Computed values

Formula & Space group & System & Theory & Remark & Top optical phonon [cm⁻¹] & experiment \\
\hline
In2AlBi3 & P3m1, no. 156 & - & SevenNet-0 (machine-learned potential) & without LO-TO splitting & 215 & - \\
ordered CoGa0.5Al0.5 & P4/mmm, no. 123 & +0.8% biaxial strain parallel to (100) & PBE & without LO-TO splitting & 345 & - \\
B3 zinc oxide & - & -1.5% (111) biaxial strain, out-of-plane dimension fixed & Tersoff (force field) & without LO-TO splitting & 691 & ZnO (P63mc): highest zone-centre phonon 552 cm⁻¹ (the silent B1 mode, at 10 K, by inelastic neutron scattering, on a single crystal) \\
Sr2ZrTiO6 & P4mm & - & PBEsol & without LO-TO splitting & 786 & - \\